Experimentally, ZnTe (F-43m) has a volume of 28.22 Å³/atom (diffraction).
Q: What does SevenNet-l3i5 (machine-learned potential) give for ZnTe [Cmcm]?
A: The volume per atom is 24.2 Å3/atom.

Task: estimate the DFT-PBEsol result for ScVMo2 [P2/m] (+3% biaxial strain in the (010) plane, other dimensions held).
Answer: density of states within about 0.2 eV of the Fermi energy 1.058 states/eV per atom, mean magnitude of the group velocity on the Fermi surface 3.523 10⁵ m/s, ΔE vs. the undeformed cell 30.15 meV atom⁻¹ and ⟨σ∥⟩ (tension positive) 9.420 GPa

Q: What does vdW-DF2 give for Ti2HfCN2 [P3m1] (+2% biaxial strain in the (0001) plane)?
A: The volume per atom is 11.6 Å3/atom.

Q: What does PBE+D3(BJ) give for ordered InSe0.5S0.5 [P3m1]?
A: The computed band gap is 0.47 eV.